DFT results

HgCd3Se2Te2 (space group Amm2) was studied in HSE06 hybrid DFT, where its calculated smallest direct gap equals 0.864 eV.
Within DFT-LDA, CdI2-type SiS2 (space group P-3m1) (+0.5% uniaxial strain along [11-20]) is found to have a calculated smallest direct gap of 1.820 eV.
Within HSE06 hybrid DFT, hexagonal cadmium telluride (at 2 GPa) is found to have a calculated smallest direct gap of 1.713 eV. Experiment gives CdTe (P63mc) a band gap of 1.47 eV (film, UV-Vis absorption).
KNaSr2Br6 (space group R3) was studied in HSE06 hybrid DFT, where its calculated smallest direct gap equals 5.672 eV.
Within HSE06+D3, titanium dichloride (space group R3m) is found to have a calculated smallest direct gap of 1.639 eV.
Ga4C3 (space group R-3m) (-1.6% biaxial strain in the (0001) plane) was studied in HISS, where its calculated smallest direct gap equals 2.993 eV, its E_strained − E_unstrained equals 9.296 meV per atom and its average in-plane normal stress (+ tensile, − compressive) equals -7.956 GPa.
selenium(IV) oxide (space group Aea2) was studied in HISS+SOC, where its calculated smallest direct gap equals 4.115 eV.
Within HSE06 hybrid DFT, ordered Ga0.75Al0.25As0.5Sb0.5 (space group Pmm2) (+0.8% biaxial strain in the (100) plane) is found to have a calculated smallest direct gap of 0.694 eV, an E_strained − E_unstrained of 1.396 meV per atom and an average in-plane normal stress (+ tensile, − compressive) of 1.069 GPa.
Within WC, LaAgCdSb2 (space group P3m1) (at 2 GPa) is found to have a calculated smallest direct gap of 0.582 eV.
Cu2BaGeSe4 (space group I222) (+0.75% biaxial strain in the (001) plane) was studied in HSE06 hybrid DFT, where its calculated smallest direct gap equals 1.297 eV, its E_strained − E_unstrained equals 0.610 meV per atom and its average in-plane normal stress (+ tensile, − compressive) equals 0.491 GPa. In the lab, unstrained Cu2BaGeSe4 (P3121) shows a band gap of 1.88 eV (powder).
Si7C (space group P-4m2) was studied in HSE06 hybrid DFT (remark: doubtful), where its calculated smallest direct gap equals 0.307 eV.
zinc-blende aluminium phosphide (+2.4% uniaxial strain along [111]) was studied in DFT-LDA, where its calculated smallest direct gap equals 2.954 eV. As measured, unstrained AlP (zincblende, F-43m) has a smallest direct gap of 3.63 eV (4 K, optical).
PtLi2K2O4 (space group C2/m) was studied in HISS, where its calculated smallest direct gap equals 4.204 eV.
Within evGW0@r2SCAN, weberite-type TaLa3O7 (+0.5% uniaxial strain along [100]) is found to have a calculated smallest direct gap of 5.727 eV. In experiments on unstrained TaLa3O7 (orthorhombic weberite, Cmcm), the band gap is 4.6 eV.
LuBaO6Br (space group P312) (on the lattice of BaLuO6I) was studied in B3LYP, where its calculated smallest direct gap equals 2.987 eV.
Within RS-DDH, ZnBeSe2 (space group P3m1) (-4.5% uniaxial strain along [0001]) is found to have a calculated smallest direct gap of 3.644 eV.
Zn2SiO4-III (space group Pnma) (+1% biaxial strain in the (010) plane) was studied in HSE06 hybrid DFT, where its calculated smallest direct gap equals 4.696 eV. In the lab, unstrained Zn2SiO4 (willemite, R-3) shows a band gap of 5.4 eV.
ordered In0.5Ga0.25Al0.25P (space group Pmm2) was studied in evGW0@r2SCAN, where its calculated smallest direct gap equals 2.150 eV.
Within B1WC, GeSi7 (space group P-43m) (+2.4% uniaxial strain along [111], other dimensions held) is found to have a calculated smallest direct gap of 0.998 eV.
ScIn3O6 (space group R-3) (on the lattice of Y3ScO6) was studied in DFT (PBEsol), where its calculated smallest direct gap equals 1.664 eV.
calcium molybdate (space group Cmcm) (on the lattice of SrMoO4) was studied in DFT-LDA, where its calculated smallest direct gap equals 3.769 eV. When unstrained CaMoO4 (I41/a) is measured, the band gap is 4.76 eV (single crystal, optical absorption edge).
Within DD-r2SCANH, chalcopyrite ZnSiP2 (space group I-42d) is found to have a calculated smallest direct gap of 2.015 eV. As measured, ZnSiP2 (I-42d) has a smallest direct gap of 2.96 eV (300 K, electroreflectance).
mercuric sulfide (space group Pmmn) (on the lattice of HgSe) was studied in DFT-LDA (remark: doubtful: the gap is so narrow that the bands may be crossed or inverted), where its calculated smallest direct gap equals 0.102 eV. When unstrained HgS (red HgS, P3121) is measured, the band gap is 2.1 eV.
TeO3 (space group R-3c) was studied in DFT-LDA, where its calculated smallest direct gap equals 1.686 eV.
NbCu3S2Te2 (space group Cmm2) (on the lattice of Cu3VS2Te2) was studied in HSE06 hybrid DFT, where its calculated smallest direct gap equals 2.235 eV.
ordered Hf0.5Zr0.5GeO4 (space group I-4m2) was studied in r2SCAN+D3(BJ), where its calculated smallest direct gap equals 5.095 eV.
CaB2SiO6 (space group R-3) was studied in DFT (PBEsol), where its calculated smallest direct gap equals 5.991 eV.
Within DD-RSH-CAM, aluminium niobate (space group Pnc2) is found to have a calculated smallest direct gap of 6.107 eV.
ordered ZnSe0.5Te0.5 (space group P-4m2) (+1.5% uniaxial strain along [001]) was studied in HSE03, where its calculated smallest direct gap equals 1.724 eV. As measured, unstrained ZnSe0.5Te0.5 (alloy, F-43m) has a band gap of 2.3 eV.
Within HSE06 hybrid DFT, TiSrSi2O7 (space group Cmcm) is found to have a calculated smallest direct gap of 5.892 eV.
Within HISS+SOC, TaLaN2O (space group Pmc2_1) is found to have a calculated smallest direct gap of 2.942 eV. In experiments on TaLaN2O (alloy, Imma), the band gap is 2.0 eV (optical measurement).
Within rVV10, bismuth triselenide (space group P-3m1) is found to have a calculated smallest direct gap of 0.275 eV. As measured, Bi2Se3 (R-3m) has a band gap of 0.3 eV (298 K).